Computed values

monoclinic Ba2YInAg2S2Se4 (space group C2/m, No. 12), +1.5% uniaxial strain along [100] by GLLB-SC → calculated band gap 1.60 eV
BaNb2O6 (space group Pmma), -0.8% biaxial strain in the (010) plane by MS2 → calculated band gap 2.13 eV; vs experimental value: unstrained BaNb2O6 (C2221): band gap 3.84 eV (powder, diffuse reflectance)
Ag3HfF7 (space group Cm), +2.4% uniaxial strain along [100] by HSE06 → calculated band gap 3.48 eV
orthorhombic MgHfTiO5 (space group Cmc21, No. 36), +1.6% biaxial strain in the (001) plane by HSE06 → calculated band gap 4.83 eV
TiPt2Si6 (space group P-3m1) by vdW-DF-C09 → calculated band gap 0.00 eV
trigonal Ga2Al2PAs3 (space group P3m1, No. 156), +1% uniaxial strain along [0001] by PBEsol → calculated band gap 1.05 eV
InSeO3F (space group P-1) by HSE06 → calculated band gap 4.66 eV
orthorhombic Cu3In2Ge (space group Amm2, No. 38) by r2SCAN → calculated band gap 0.00 eV
tetragonal Y2TaNbSn2 (space group P-4m2, No. 115), +4.5% shear strain between [110] and [001] by HISS → calculated band gap 0.00 eV
orthorhombic Ag2CdGeS2Se2 (space group Fmm2, No. 42) by HSE06 → calculated band gap 1.14 eV
trigonal RuRh (space group P-3m1, No. 164) by PBEsol → calculated band gap 0.00 eV
SrNb2S6 (space group P-31m) by HSE06 → calculated band gap 1.80 eV
trigonal Ag5Al3 (space group P3m1, No. 156) by HISS → calculated band gap 0.00 eV
monoclinic MgHgS2 (space group Cm, No. 8), +2% biaxial strain in the (001) plane by HSE06 → calculated band gap 2.04 eV
rhombohedral cadmium hafnate (space group R32, No. 155), R3 order with 12% unlike pairs by LDA → calculated band gap 0.88 eV
Ga2SbAs (space group Cmmm) by LDA (remark: doubtful: a label or description may not fit the structure that was computed) → calculated band gap 0.00 eV; vs experimental value: GaAs0.5Sb0.5 (alloy, F-43m): band gap 0.81 eV